DFT results

* NiCoOsSi6 (Imm2, orthorhombic): MACE-MPA-0 (machine-learned potential) volume 14.0 Å³ per atom
* Si3Ge2Sn (P3m1): DFT-PBE volume 24.0 Å³ per atom
* Zr2CaBaO6 (P4/mmm, tetragonal): MACE-MPA-0 (machine-learned potential) volume 14.9 Å³ per atom
* L12 Al3Li, ε_[111] = -0.75%, uniaxial: DFT-PBEsol volume 16.1 Å³ per atom
* alpha-quartz GeO2 (P3221): DFT-r2SCAN volume 13.6 Å³ per atom [experiment: volume 13.53 Å³/atom (diffraction)]
* fluorite-type Sn2Pt: DFT-PBE volume 23.4 Å³ per atom [experiment: volume 22.25 Å³/atom (diffraction)]
* InBiPbTe4 (I-4m2, tetragonal): DFT-PBEsol volume 34.2 Å³ per atom
* AlNi8Lu3 (P6_3/mmc, hexagonal): DFT-PBE volume 14.2 Å³ per atom
* diamond (carbon): RPBE volume 5.8 Å³ per atom [experiment: volume 5.67 Å³/atom (diffraction)]
* Al2NP (P3m1, trigonal), 10 GPa: DFT-PBEsol volume 13.9 Å³ per atom
* W3Mn (R-3m): DFT-PBE volume 15.0 Å³ per atom
* Ti2NbHfO8 (Pmmm, orthorhombic), -1% isotropic strain within the (001) plane: DFT-PBEsol volume 11.0 Å³ per atom